{"compound": "CsKS", "space_group": "F-43m", "method": "GGA-PBEsol", "calculated band gap [eV]": 2.04}
{"compound": "Ga3AlP2As2", "space_group": "Cm", "system": "(010) surface, 3.9 Å film", "method": "RPBE", "calculated band gap [eV]": 1.88}
{"compound": "CoNiB2", "space_group": "C2/m", "system": "(100) surface, 10.8 Å film", "method": "GGA-PBE", "calculated band gap [eV]": 0.00}
{"compound": "ordered Al0.5In0.5N", "space_group": "No. 115", "method": "GGA-PBEsol", "calculated band gap [eV]": 1.11, "expt.": "Al0.5In0.5N (alloy, wurtzite, P63mc): optical gap = 2.56 eV (film, sputtered on sapphire, degenerate n-type 10^20-10^21 cm-3, Burstein-Moss shifted)"}
{"compound": "Al3InSb4", "space_group": "Pm-3m", "method": "r²SCAN+D4", "calculated band gap [eV]": 0.00}
{"compound": "Ga3PAs2", "space_group": "No. 44", "method": "GLLB-SC", "calculated band gap [eV]": 1.61}
{"compound": "AlBN2", "space_group": "No. 115", "method": "PBEsol0", "calculated band gap [eV]": 5.04}
{"compound": "SnSSe", "space_group": "C2/m", "method": "HSE", "calculated band gap [eV]": 1.43, "expt.": "SnSSe (alloy, P-3m1): band gap = 1.59 eV (nanostructure, diffuse reflectance)"}
{"compound": "Mg3Sc", "space_group": "Imm2", "method": "GGA-PBEsol", "calculated band gap [eV]": 0.00}
{"compound": "MoTe4Br", "space_group": "No. 2", "method": "HSE06@PBE", "calculated band gap [eV]": 1.21}
{"compound": "AuFeTe2 (gold iron telluride)", "space_group": "No. 164", "system": "(10-10) slab, 10.7 Å film", "method": "GGA-PBEsol", "remark": "doubtful", "calculated band gap [eV]": 0.00}
{"compound": "ordered Sc0.5Al0.5N", "space_group": "No. 123", "method": "PW91", "calculated band gap [eV]": 0.72}
{"compound": "Al3Ga3PN5", "space_group": "No. 1", "method": "GGA-PBEsol", "calculated band gap [eV]": 1.64}
{"compound": "In2GaAl2P5", "space_group": "R3m", "method": "DFT-LDA", "calculated band gap [eV]": 0.92}
{"compound": "cubic ZnIn2S4", "space_group": "Fd-3m", "method": "HSE06@PBE", "calculated band gap [eV]": 2.22, "expt.": "band gap = 2.4 eV (spinel, 80 K, photoluminescence and resonant Raman)"}
{"compound": "baddeleyite (zirconium oxide)", "system": "(001) slab, 5.3 Å film", "method": "GGA-PBEsol", "remark": "doubtful: the cells may differ in a second way, such as a distortion that only some of them made, so their differences needn't come from the stated change", "calculated band gap [eV]": 3.87, "expt.": "bulk ZrO2 (P21/c): band gap = 5.5 eV"}
{"compound": "InAlS3", "space_group": "P63/mmc", "system": "(10-10) surface, 10.2 Å film", "method": "HSE06@PBE", "calculated band gap [eV]": 2.01}
{"compound": "nickel ditelluride", "system": "(10-10) slab, about 10 Å thick", "method": "GGA-PBE", "calculated band gap [eV]": 0.00}
{"compound": "cubic perovskite RbMgF3", "space_group": "Pm-3m", "method": "mBJ", "calculated band gap [eV]": 10.18}
{"compound": "BiSbSe3(010) surface", "space_group": "No. 9", "system": "14.9 Å film", "method": "GGA-PBEsol", "calculated band gap [eV]": 0.66}
{"compound": "Ag3PS4", "space_group": "Pmn21", "system": "(100) surface, 15.1 Å film", "method": "PBE0@PBE", "calculated band gap [eV]": 3.46, "expt.": "bulk Ag3PS4 (Pmn21): band gap = 2.43 eV (powder, diffuse reflectance)"}
{"compound": "CsInTe3 (cesium indium telluride)", "space_group": "No. 14", "system": "(010) slab, 6.6 Å film", "method": "HSE06@PBE", "calculated band gap [eV]": 2.42}
{"compound": "Pd3IrCo6", "space_group": "Pm", "method": "GGA-PBEsol", "calculated band gap [eV]": 0.00}
{"compound": "ScGaMgO4 (scandium gallium magnesium oxide)", "space_group": "No. 160", "method": "revTPSS", "calculated band gap [eV]": 3.11}